compound	symmetry	system	method	remark	highest zone-center phonon [cm-1]	experimental value
Na2YSbSe4	#10	-	GGA-PBEsol	without LO-TO splitting	209	-
2H-tungsten diselenide	-	-	r2SCAN+rVV10	without LO-TO splitting	310	highest zone-centre phonon 310 cm⁻¹ (resonant Raman scattering)
TiNbMoZn	#99	-1% uniaxial strain along [001]	r²SCAN	without LO-TO splitting	280	-
ordered Cd0.4Hg0.4Zn0.2Se	#8	on the lattice of Cd2Hg2ZnS5	GGA-PBEsol	without LO-TO splitting	266	-
CrSe	P63/mmc	-	GGA-PBEsol	not the ground state; without LO-TO splitting	228	-
BeHg3Te4	#121	-	GGA-PBEsol	without LO-TO splitting	428	-
In4BP2Sb3	#160	-	r²SCAN	without LO-TO splitting	658	-
KMg4P3	P4/mmm	-	AM05	without LO-TO splitting	361	-